r²SCAN+SOC predicts that TiTaNbIr (F$\bar{4}$3m) has a volume of 16 Å³/atom.

r²SCAN gives Sc$_5$Te (P4/mmm) a volume of 24 Å³/atom.

r²SCAN+rVV10 predicts that CuSc$_2$O (R3m) (biaxially strained by -3% in the (0001) plane) has a volume of 14 Å³/atom.

HSE gives MgHgGe$_2$As$_4$ (I$\bar{4}$) a volume of 25 Å³/atom.

AM05 predicts that SnSi7 (P3m1) (-2.4% uniaxial strain along [1-100]) has a volume of 21 Å³/atom.

PET-OMat-S (machine-learned potential) gives Nb$_2$IrPt$_5$ (I4/mmm) (-2% strain applied along the [100] axis) a volume of 16 Å³/atom.

MACE-MPA-0 (machine-learned potential) predicts that Al$_4$Si (I4/m) has a volume of 16 Å³/atom.

r²SCAN-L gives Mg$_2$AuCu (Fm$\bar{3}$m) a volume of 16 Å³/atom.

PET-OMat-S (machine-learned potential) gives PbAs2O6 (P-31m) a volume of 13 Å³/atom.

B3PW91 gives MgPtO$_3$ (R3c) a volume of 10 Å³/atom.

PET-MAD-S 1.6+D3(BJ) (machine-learned potential) gives GaAl$_5$P$_6$ (C222) a volume of 20 Å³/atom.

GGA-PBEsol gives Mo3Rh2Co (P-6m2) (at 8 GPa) a volume of 13 Å³/atom.

vdW-DF2 predicts that Bi$_2$Sn$_3$P$_6$ (R3m) has a volume of 27 Å³/atom.

HISS predicts that TaVMo$_2$ (Cmmm) has a volume of 15 Å³/atom.

rVV10 gives CdAsSe$_3$ (R$\bar{3}$) a volume of 27 Å³/atom.

MS-B86bl gives Mg2PN3 (Cmc21) a volume of 11 Å³/atom. Experiment gives it a volume of 10.87 Å³/atom (diffraction).